compound; symmetry; system; functional; remark; result; measured
Rb3RhClF5; Cm; -; r²SCAN+SOC; -; energy of formation -2.43 eV per atom; -
AgCd2InSe4; Cm; -; mBJ; -; mean electron mass 0.16 electron masses; -
ordered In0.8Al0.2P0.8Sb0.2; Imm2, #44; under 1 GPa; r2SCAN; -; "lattice constant a 4.182 Å; lattice constant b 4.183 Å; lattice constant c 29.53 Å; density 4.705 g/cm³; mean distance to the nearest neighbour 2.530 Å; shortest distance from Sb to its first shell of neighbours 2.746 Å"; -
Zr8In4Cd3Ga intermetallic; I4/mmm, #139; -; PET-OMat-S (machine-learned potential); -; "shear modulus (Hill average) 29.13 GPa; Young's modulus (Hill average) 78.81 GPa; elastic constant C11 114.0 GPa; elastic constant C12 63.21 GPa; elastic constant C13 87.56 GPa; elastic constant C33 102.3 GPa"; -
Zr3S2Se2Te2; P-3m1; -1% biaxial strain in the (0001) plane; BEEF-vdW; -; "density of states within about 0.2 eV of the Fermi level 0.246 states/eV per atom; energy relative to the unstrained cell 2.038 meV/atom; mean in-plane stress, positive in tension -1.143 GPa"; -
SeOH2; Pca21; at 4.5 GPa; r²SCAN+D3(BJ); -; mean electron mass 0.34 electron masses; -
xenon; P63/mmc, #194; under 6 GPa; HSE06+D3; -; change in volume -45.29 %; -
Fe5CoNi2 intermetallic; I4/mmm, #139; (001) biaxial strain, ε = +2%; r2SCAN; -; net moment 2.12 μB per atom; -
Hf3NbCN2; Imm2, #44; -; PET-OMAD-S (machine-learned potential); without LO-TO splitting; top optical phonon 607 cm⁻¹; -
CuFeBr2I2; C2, #5; -; r2SCAN; -; volume 33.9 Å³ per atom; -
tantala; C2/m, #12; -; HSE06; -; calculated band gap 4.73 eV; Ta2O5 (phase not stated): band gap 3.9 eV
YSO; P1; -; PBEsol; -; energy of formation -2.51 eV per atom; -
ScSb3Se4Te2; -; 2D sheet; HSE06; doubtful; ionization potential 5.99 eV; -
PuGe3 (plutonium germanide); Pm-3m, #221; -; PBEsol+SOC; "not the ground state; doubtful"; density of states within about 0.2 eV of the Fermi level 1.331 states/eV per atom; -
Cu2HgSiO4; Pmn21, #31; -; SevenNet-l3i5 (machine-learned potential); -; "shear modulus (Hill average) 25.57 GPa; Young's modulus (Hill average) 70.52 GPa; Poisson's ratio (Hill average) 0.379; longitudinal speed of sound in a polycrystal 4.355 km/s; transverse speed of sound in a polycrystal 1.923 km/s; elastic Debye temperature 277.7 K"; -
ilmenite-type magnesium metagermanate; R-3, #148; [0001] axis strained uniaxially by +1%; r2SCAN; -; volume 9.8 Å³ per atom; unstrained MgGeO3 (R-3): volume 9.67 Å³/atom (diffraction)